At the HSE level, Ca₄Sb₂Te in I4̄2d shows a formation energy from the elements of -1.36 eV/atom.
According to r²SCAN+rVV10, Sr2Sb2S5 in Pca21 has a formation energy from the elements of -1.22 eV/atom.
At the r²SCAN level, Mg₆Ge₂Si in Immm shows a formation energy from the elements of -0.30 eV/atom.
According to HSE, Ni16Ti7SbO32 in P-43m has a formation energy from the elements of -2.11 eV/atom.
According to r²SCAN, Mg2Sc3CrS8 in R-3m has a formation energy from the elements of -1.84 eV/atom.
At the r²SCAN+rVV10 level, Cs₃Te₂S in P6̄2m shows a formation energy from the elements of -1.08 eV/atom.
At the r²SCAN level, Ti₃BiTe in P2₁/m shows a formation energy from the elements of -0.46 eV/atom.
At the r²SCAN level, Zr₂RuAl₃ in P6₃/mmc shows a formation energy from the elements of -0.69 eV/atom.
According to r²SCAN, RuTaO4 in C2/m (no spin) has a formation energy from the elements of -2.12 eV/atom.
According to r²SCAN+rVV10, Sr2TaMoO6 in I4/m has a formation energy from the elements of -3.04 eV/atom.
At the r²SCAN level, LiCuCO₃ in Ibca shows a formation energy from the elements of -1.44 eV/atom.
According to r²SCAN, B20 PtAl has a formation energy from the elements of -1.11 eV/atom. Measurements on it find a formation enthalpy of -199.9 kJ/mol (quoted from the de Boer and Pretorius compilations).